{"compound": "ZnCS₃", "space_group": "R3̄c", "method": "RPBE", "volume per atom [Å³ per atom]": 19}
{"compound": "SrAuSb", "space_group": "P6₃/mmc", "system": "at the lattice parameters of BaAuSb", "method": "PBEsol", "average distance from each atom to its closest neighbor [Å]": 3.022, "mean distance between the strontium site and the 12 closest atoms [Å]": 3.582}
{"compound": "RbSnAs", "space_group": "P6₃mc", "method": "LDA", "elastic-constant Debye temperature T_D [K]": 205.6}
{"compound": "TiAgCu₂", "space_group": "I4̄m2", "system": "at the lattice parameters of TiAgAl₂", "method": "PBEsol", "density of states within about 0.2 eV of the Fermi energy [states/eV per atom]": 0.941, "mean Fermi speed [10⁵ m/s]": 2.403, "spin polarization near E_F [%]": 25.19, "maximum atom-resolved spin moment [Bohr magnetons]": 0.468, "intraband plasma frequency ω_p (isotropic average) [eV]": 3.471, "in-plane Drude plasma frequency [eV]": 4.041}
{"compound": "wurtzite zinc(II) oxide", "space_group": "P6₃mc", "system": "P = 12 GPa", "method": "PBEsol", "volume change [%]": -6.730}
{"compound": "stishovite (silicon dioxide)", "observed": "SiO2 (amorphous): electron mass 0.5 m_e (film, tunnelling effective mass, thermally grown thin oxide, Fowler-Nordheim tunnelling)", "method": "r²SCAN", "CBM effective mass [m₀]": 0.44}
{"compound": "HfTi₂N₃", "space_group": "I4/mmm", "method": "PBEsol", "formation energy per atom [eV atom⁻¹]": -1.9}
{"compound": "Ga2AlP2Sb", "space_group": "I-4m2", "method": "LDA", "aggregate shear-wave velocity V_S [km s⁻¹]": 3.135, "elastic-constant Debye temperature T_D [K]": 368.5}
{"compound": "rock-salt barium telluride", "observed": "volume 42.62 Å³/atom (diffraction)", "method": "PBE", "volume per atom [Å³ per atom]": 44}
{"compound": "HfZrNb2N4", "space_group": "P-6m2", "method": "PBEsol", "second-order elastic constant C33 [GPa]": 600.9, "second-order elastic constant C44 [GPa]": 145.8, "ν_H": 0.262, "v_L (polycrystal) [km s⁻¹]": 7.403, "aggregate shear-wave velocity V_S [km s⁻¹]": 4.205, "elastic-constant Debye temperature T_D [K]": 626.3}
{"compound": "fluorite-type purple gold", "observed": "volume 18.00 Å³/atom (diffraction)", "method": "PBE", "volume per atom [Å³ per atom]": 19}
{"compound": "LaAlGe (lanthanum aluminum germanide)", "space_group": "P4/nmm", "observed": "LaAlGe (I41md): band gap 0 eV (a metal, no gap)", "method": "PBEsol", "calculated bandgap energy [eV]": 0.0}
{"compound": "LiAuGe", "space_group": "P63/mmc", "method": "r²SCAN", "remark": "without LO-TO splitting", "top zone-centre optical mode [cm⁻¹]": 331}
{"compound": "B2 ScAg", "space_group": "Pm-3m", "system": "at 10 GPa", "method": "PW91", "density of states within about 0.2 eV of the Fermi energy [states/eV per atom]": 0.809, "mean Fermi speed [10⁵ m/s]": 4.549}
{"compound": "CaZnSbF", "space_group": "P4/nmm", "method": "LDA", "softest optical mode frequency at q = 0 (negative if unstable) [cm⁻¹]": 46.79}
{"compound": "CsCl-type ruthenium aluminide", "system": "uniaxial [110] strain of +0.8%", "observed": "unstrained RuAl (Pm-3m): volume 13.39 Å³/atom (diffraction)", "method": "SevenNet-l3i5 (machine-learned potential)", "volume per atom [Å³ per atom]": 14}
{"compound": "InAlO₃", "space_group": "R3m", "system": "-2.4% (0001) biaxial strain", "method": "PW91", "total energy per atom referenced to zero strain [meV atom⁻¹]": 14.32, "average in-plane stress (tensile positive) [GPa]": -8.704}
{"compound": "TiRhAl₂", "space_group": "P3m1", "method": "PBEsol", "softest optical mode frequency at q = 0 (negative if unstable) [cm⁻¹]": 92.36}
{"compound": "ordered SrSe₀.₇₅S₀.₂₅", "space_group": "Pm3̄m", "method": "PET-OMAD-S (machine-learned potential)", "isotropic shear modulus μ (Hill approximation) [GPa]": 28.58, "VRH Young's modulus [GPa]": 71.48, "max. Γ phonon freq. (computed cell) [cm⁻¹]": 166.8, "mixing energy relative to SrS and SrSe in the Fm3̄m structure [meV atom⁻¹]": 9.388, "ν_H": 0.251, "v_L (polycrystal) [km s⁻¹]": 4.398}
{"compound": "zinc-blende GaAs", "space_group": "F-43m", "system": "-1.5% uniaxial strain along [110], other dimensions held", "method": "PBE", "total energy per atom referenced to zero strain [meV atom⁻¹]": 2.260, "uniaxial stress (tension positive) [GPa]": -1.898}
{"compound": "ordered Al₀.₅In₀.₅Se", "space_group": "I4/mcm", "method": "PBEsol", "remark": "without LO-TO splitting", "top zone-centre optical mode [cm⁻¹]": 232}
{"compound": "rock-salt ScSb", "space_group": "Fm-3m", "observed": "a = 5.86 Å (rock-salt)", "method": "PBEsol", "calculated density [g/cm^3]": 5.664, "average distance from each atom to its closest neighbor [Å]": 2.902, "lattice parameter a [Å]": 5.804, "mean distance between the antimony site and the 6 closest atoms [Å]": 2.902}
{"compound": "zinc-blende gallium antimonide", "system": "P = 6 GPa", "observed": "GaSb (zincblende, F-43m) at ambient pressure: band gap 0.67 eV (300 K)", "method": "LDA", "calculated bandgap energy [eV]": 0.6}
{"compound": "ordered W₀.₅Mo₀.₅GeSi", "space_group": "P4/mmm", "method": "PBEsol", "second-order elastic constant C33 [GPa]": 450.2, "second-order elastic constant C44 [GPa]": 182.4, "intraband plasma frequency ω_p (isotropic average) [eV]": 2.597, "in-plane Drude plasma frequency [eV]": 2.381, "intraband plasma frequency ω_p (E ∥ c) [eV]": 2.983, "direction-averaged ρλ [10⁻¹⁶ Ω m²]": 46.29}
{"compound": "Lu", "space_group": "P63/mmc", "system": "+2% uniaxial strain along [0001], other dimensions held", "method": "r²SCAN", "density of states within about 0.2 eV of the Fermi energy [states/eV per atom]": 1.734, "mean Fermi speed [10⁵ m/s]": 2.897, "intraband plasma frequency ω_p (isotropic average) [eV]": 3.977, "in-plane Drude plasma frequency [eV]": 3.252, "intraband plasma frequency ω_p (E ∥ c) [eV]": 5.128, "direction-averaged ρλ [10⁻¹⁶ Ω m²]": 10.14}
{"compound": "Mg3PbSe4", "space_group": "P-43m", "system": "on the lattice of Mg3HgSe4", "method": "mBJ", "hole eff. mass (directional harmonic avg.) [m₀]": 0.875}
{"compound": "fcc Ir", "space_group": "Fm-3m", "system": "-1.5% biaxial strain in the (001) plane", "observed": "unstrained Ir (Fm-3m): volume 14.15 Å³/atom (diffraction)", "method": "PBE", "volume per atom [Å³ per atom]": 14}
{"compound": "TiCuAl₂", "space_group": "P6̄m2", "method": "PBEsol", "second-order elastic constant C13 [GPa]": 75.97, "second-order elastic constant C33 [GPa]": 254.5, "second-order elastic constant C44 [GPa]": 92.05, "intraband plasma frequency ω_p (isotropic average) [eV]": 4.196, "in-plane Drude plasma frequency [eV]": 4.990, "intraband plasma frequency ω_p (E ∥ c) [eV]": 1.735}
{"compound": "3C-SiC", "space_group": "F-43m", "system": "at 5 GPa", "observed": "SiC (F-43m) at ambient pressure: volume 10.35 Å³/atom (diffraction)", "method": "PBE", "volume per atom [Å³ per atom]": 10}
{"compound": "L10 NiCu", "method": "r²SCAN", "volume per atom [Å³ per atom]": 11}
{"compound": "rock-salt cesium bromide", "space_group": "Fm3̄m", "observed": "CsBr (CsCl structure, Pm-3m): longitudinal speed of sound 2.464 km/s (polycrystal, derived from elastic constants and density, VRH average); CsBr (CsCl type, Pm-3m): transverse speed of sound 1.408 km/s (single crystal, 298 K, Hill average of single-crystal constants, ultrasonic pulse); CsBr (Pm-3m): Poisson's ratio 0.266 (polycrystal, 293 K, Hill average computed from single-crystal elastic constants), Debye temperature 148.8 K (from elastic constants, elastic constants at 4.2 K)", "method": "PBEsol", "ν_H": 0.303, "v_L (polycrystal) [km s⁻¹]": 2.306, "aggregate shear-wave velocity V_S [km s⁻¹]": 1.225, "elastic-constant Debye temperature T_D [K]": 113.2}
{"compound": "tetragonal lanthanum dicarbide", "system": "under biaxial strain of +2% in the (001) plane, other dimensions fixed", "method": "PBEsol", "average distance from each atom to its closest neighbor [Å]": 1.735, "shortest La–neighbor distance in the first coordination shell [Å]": 2.617, "longest La bond length in the first coordination shell [Å]": 2.880}